When rhombohedral HfAuTeSe in No. 160 (pressure: 8 GPa) is calculated with GGA-PBEsol, the cell volume per atom is 20.4 Å^3/atom. When HfTe2 in P-3m1 is calculated with r2SCAN+rVV10, the near-Fermi-level density of states (DOS, window half-width ≈ 0.2 eV) is 0.147 states/eV per atom. We ran LDA+SOC on trigonal MoSnS₂Se₂ in No. 156 (remark: doubtful) and found that its near-Fermi-level density of states (DOS, window half-width ≈ 0.2 eV) is 0.251 states/eV per atom. When laffittite (AgHgAsS₃) is calculated with r²SCAN, the shortest S–neighbor distance in the first coordination shell is 2.262 Å and the longest S–X distance (X = first-shell neighbor) is 2.950 Å. We ran GGA-PBEsol on monoclinic ordered Sn₀.₇₅Ge₀.₂₅ in No. 12 and found that its lattice parameter along the a axis is 11.36 Å, its b lattice parameter is 11.19 Å, its lattice parameter c is 3.107 Å, its crystal density is 7.209 g/cm^3, its mean nearest-neighbor separation is 2.803 Å and its β (conventional cell) is 90.09 deg. We ran MACE-MPA-0 (machine-learned potential) on trigonal AuCrTe₂ in No. 164 (remark: not the ground state) and found that its cell volume per atom is 24.0 Å^3/atom. When trigonal Si₃C in No. 164 is calculated with GGA-PBEsol (remark: doubtful: it includes the strain energy of another functional's geometry), the enthalpy of formation is 0.88 eV per atom. When orthorhombic palladium silicide (Pd₂Si) in No. 58 (pressure: 5 GPa) is calculated with r²SCAN, the longest Si–X distance (X = first-shell neighbor) is 2.806 Å and the ΔV/V0 is -3.455 %. We ran SevenNet-0+D3(BJ) (machine-learned potential) on monoclinic ordered AlAs₀.₇₅Sb₀.₂₅ in No. 8 (+1.5% isotropic strain within the (010) plane) and found that its strain-induced change in total energy is 3.919 meV per atom and its avg. in-plane stress (+ = tension) is 1.726 GPa. When In2PAs in P-4m2 is calculated with GGA-PBEsol, the cell volume per atom is 26.8 Å^3/atom. We ran GGA-PBE on tetragonal molybdenum monoarsenide (MoAs) in No. 109 (-0.5% isotropic strain within the (001) plane) and found that its near-Fermi-level density of states (DOS, window half-width ≈ 0.2 eV) is 0.709 states/eV per atom, its average Fermi velocity is 3.350 10⁵ m/s, its strain-induced change in total energy is 0.756 meV per atom and its avg. in-plane stress (+ = tension) is -1.491 GPa. We ran HSE06@PBE on Cd3ZnS4 in Pm and found that its calculated energy gap is 2.19 eV. We ran LDA on monoclinic CoPdNi₂Si₈ in No. 8 and found that its near-Fermi-level density of states (DOS, window half-width ≈ 0.4 eV) is 0.223 states/eV per atom. We ran GGA-PBE on wurtzite boron phosphide (uniaxial strain ε = -3% along [112̄0]) and found that its cell volume per atom is 11.5 Å^3/atom. Experimentally, unstrained BP (F-43m) has a volume of 11.68 Å³/atom (diffraction). When hexagonal W₂MoC₃ in No. 187 is calculated with PET-OMat-S (machine-learned potential), the Hill shear modulus is 252.4 GPa, the VRH Young's modulus is 615.8 GPa, the elastic constant C11 is 667.9 GPa, the elastic constant C12 is 197.5 GPa, the elastic constant C13 is 171.2 GPa and the elastic constant C33 is 900.3 GPa. When orthorhombic ordered Hf₀.₅Zr₀.₅S₂ in No. 65 is calculated with PET-OMAD-S (machine-learned potential), the relative energy E_rel (reference: P4̄m2 structure) is -107.3 meV per atom. When cubic lead nickel tungstate (Pb₂NiWO₆) in No. 225 (uniaxial strain ε = +1% along [001]) is calculated with HSE, the largest local spin magnetic moment μ_spin is 1.746 Bohr magnetons. When monoclinic MnHg₂Te₃ in No. 8 is calculated with PET-OMat-S (machine-learned potential), the cell volume per atom is 35.1 Å^3/atom. We ran LAK on A15 Nb3Pb in Pm-3n and found that its cell volume per atom is 20.3 Å^3/atom. When it is measured, the volume is 18.30 Å³/atom (diffraction). We ran GGA-PBEsol on RbOs₂O₆ β-pyrochlore and found that its cell volume per atom is 14.5 Å^3/atom. When it is measured, the volume is 14.34 Å³/atom (2 K, diffraction). We ran PET-OMat-S (machine-learned potential) on trigonal AlMoN₂ in No. 164 (at the lattice parameters of CrMoN₂) and found that its lowest zone-center optical phonon frequency (negative if imaginary) is 227.3 cm⁻¹. We ran PBE0@PBE on tetragonal Zr₂GeSiO₈ in No. 82 and found that its calculated minimum direct energy gap is 7.125 eV. When a two-dimensional crystal of chromium(III) iodide (CrI₃) is calculated with GGA-PBEsol, the VBM depth below vacuum is 5.65 eV. When tetragonal Ba₂YCu₃O₈ in No. 123 (-1% isotropic strain within the (001) plane) is calculated with r²SCAN, the near-Fermi-level density of states (DOS, window half-width ≈ 0.4 eV) is 0.403 states/eV per atom, the strain-induced change in total energy is 2.787 meV per atom and the avg. in-plane stress (+ = tension) is -3.594 GPa.